Calculated properties

compound  space group  system  theory  remark  result  experiment
Ge2Si  C2/m  +1% biaxial strain in the (010) plane  PET-OMAD-S (machine-learned potential)  -  strain-induced change in total energy 2.069 meV atom⁻¹; mean biaxial stress (tension positive) 1.501 GPa  -
trigonal InBNP  P3m1  -  PBE  -  cell volume per atom 14.1 Å³/atom  -
ordered W0.5Mo0.5S2  -  ultrathin sheet, uniaxially strained in-plane by +1.5%, normal to a shortest lattice vector, remaining dimensions unchanged  PBE  -  conduction band minimum below the vacuum level 4.11 eV  -
rhombohedral KAsF6  R-3  -  PBE  without LO-TO splitting  highest phonon wavenumber at q = 0 (without LO–TO splitting) 644 cm⁻¹  -
hexagonal WO3  P6/mmm  -  HSE06  -  theoretical band gap 1.68 eV  WO3 (P6/mmm): band gap = 2.81 eV (nanostructure, UV-vis diffuse reflectance)
monoclinic Sn4Ge3Si5  Cm  -  GFN1-xTB (tight binding)  without LO-TO splitting  highest phonon wavenumber at q = 0 (without LO–TO splitting) 505 cm⁻¹  -
matlockite-type BaFBr  -  -  vdW-DF-cx  -  cell volume per atom 24.4 Å³/atom  volume = 25.20 Å³/atom (diffraction)
InAlP2  P-4m2  +2.4% uniaxial strain along [001]  LDA  -  strain-induced change in total energy 2.828 meV atom⁻¹; σ (uniaxial, tension positive) 1.754 GPa  -
Cd3ZnN  Pm-3m  -  PBE  -  lowest ω_opt(Γ) (< 0 if imaginary) -39.48 cm⁻¹  -
monoclinic InGaO3  Cm  uniaxial strain ∥ [001]: +1%  PBEsol  -  theoretical minimum direct energy gap 1.283 eV  unstrained InGaO3 (β-Ga2O3 type, C2/m): band gap = 3.3 eV (approximate)
2H-SiC  P63mc  -  non-SCC DFTB (tight binding)  -  cell volume per atom 10.6 Å³/atom  volume = 10.34 Å³/atom (diffraction)
monoclinic Nb2TaRe  P2/m  -  MACE-MPA-0 (machine-learned potential)  -  lowest ω_opt(Γ) (< 0 if imaginary) 125.8 cm⁻¹  -